Calculated properties

## CaMn2P2 (P-3m1)
HSE06 results
remark: doubtful: it relaxed to a cell whose proportions differ from the given one's by over 8%
minimum optical phonon frequency ω<sub>min</sub> at the Γ point (imaginary modes negative): 125.0 cm⁻¹

## Ni3Sn (P63/mmc), +0.8% biaxial strain in the (0001) plane
HSE06 results
mean atomic volume: 12.6 Å3/atom
experimental value: unstrained Ni3Sn (P63/mmc): volume 12.89 Å³/atom (diffraction)

## rhombohedral Ba<sub>2</sub>BiSbO<sub>6</sub>
PBEsol0 results
calculated min. direct gap: 4.494 eV

## Ba<sub>2</sub>Ag<sub>5</sub>AsSe<sub>5</sub>S (Cm, No. 8)
SevenNet-0 (machine-learned potential) results
formation energy: -0.65 eV per atom

## BaLaAgS3 (Cmcm), -3% uniaxial strain along [001]
DD-RSH-CAM results
calculated min. direct gap: 3.416 eV

## Ca2ClFAt2 (P-4m2)
HSE06+D3 results
remark: doubtful: the cell and its end members may not have kept one structure
CaFAt–CaClAt mixing energy (P4/nmm endmembers as reference): 92.47 meV per atom

## ordered GaTe<sub>0.5</sub>Se<sub>0.5</sub> (P4mm, No. 99)
GGA-PBEsol results
near-Fermi-level density of states (DOS, window half-width ≈ 0.2 eV): 0.395 states/eV per atom
Fermi velocity averaged over the Fermi surface: 8.732 10⁵ m/s
G<sub>Hill</sub>: 18.37 GPa
isotropic Young's modulus in the Voigt–Reuss–Hill (VRH) scheme: 49.05 GPa
second-order elastic constant C<sub>11</sub>: 105.0 GPa
second-order elastic constant C<sub>12</sub>: 42.76 GPa

## ZrSi<sub>3</sub>C<sub>4</sub> (P-4m2, No. 115)
HSE06 results
mean atomic volume: 11.7 Å3/atom

## Ti<sub>2</sub>Ge<sub>5</sub>C<sub>7</sub> (R3m, No. 160)
GGA-PBEsol results
conduction-band effective mass: 0.57 mₑ

## Hf<sub>6</sub>PtAl<sub>2</sub> (P-62m, No. 189), (11-20) plane strained biaxially by -3%
r²SCAN results
near-Fermi-level density of states (DOS, window half-width ≈ 0.2 eV): 0.711 states/eV per atom
E(ε) − E(0): 27.28 meV per atom
mean in-plane normal stress in the tension-positive convention: -7.506 GPa

## K<sub>2</sub>RuClBr<sub>5</sub> (I4mm, No. 107)
vdW-DF2 results
near-Fermi-level density of states (DOS, window half-width ≈ 0.2 eV): 0.622 states/eV per atom
spin polarisation in the vicinity of the Fermi level: -99.75 %
largest atomic spin magnetic moment: 1.387 Bohr magnetons

## Sr2Pd2FeRuGe4 (C222)
GGA-PBEsol results
remark: doubtful
net magnetic moment μ: 0.00 μ_B/atom

## In3AlSbAs3 (Cm)
r²SCAN results
formation energy: -0.38 eV per atom

## CdGeAsP (I212121)
HISS results
calculated bandgap: 1.58 eV

## TlMgInCl<sub>6</sub> (P312, No. 149)
PET-MAD-S 1.6 (machine-learned potential) results
minimum optical phonon frequency ω<sub>min</sub> at the Γ point (imaginary modes negative): 39.04 cm⁻¹

## NiAs-type PtSn, (0001) plane strained biaxially by -0.75%
SG4 results
near-Fermi-level density of states (DOS, window half-width ≈ 0.2 eV): 0.355 states/eV per atom
Fermi velocity averaged over the Fermi surface: 9.902 10⁵ m/s
E(ε) − E(0): 1.846 meV per atom
mean in-plane normal stress in the tension-positive convention: -2.084 GPa

## CuBiSe<sub>2</sub> (R3m, No. 160)
HSE06 results
formation energy: -0.29 eV per atom
experimental value: CuBiSe2 (phase not stated): formation enthalpy -105.9 kJ/mol, or -0.2744 eV/atom (298 K, EMF)

## Zn2SnO4 (I-42m)
AM05 results
mean atomic volume: 14.1 Å3/atom

## Li<sub>4</sub>ZrS<sub>4</sub> (I-42m, No. 121)
r²SCAN results
mean atomic volume: 22.1 Å3/atom

## CaCuF<sub>6</sub> (R-3, No. 148), (0001) plane strained biaxially by -0.8%
r²SCAN results
mean atomic volume: 12.8 Å3/atom

## AgCu<sub>5</sub> (P-62m, No. 189)
WC results
near-Fermi-level density of states (DOS, window half-width ≈ 0.2 eV): 0.318 states/eV per atom

## BeO (I4/m, No. 87), +4.5% biaxial strain parallel to (001), zero out-of-plane strain
r2SCAN50 results
calculated min. direct gap: 10.94 eV
experimental value: unstrained BeO (wurtzite, P63mc): band gap 10.6 eV

## Cd<sub>2</sub>Hg<sub>4</sub>SOTe<sub>4</sub> (C2, No. 5)
r²SCAN results
mean atomic volume: 29.8 Å3/atom

## Rb<sub>2</sub>CsKAg<sub>4</sub>S<sub>4</sub> (C2/m, No. 12), (100) plane strained biaxially by +2%
GGA-PBEsol results
minimum optical phonon frequency ω<sub>min</sub> at the Γ point (imaginary modes negative): 45.85 cm⁻¹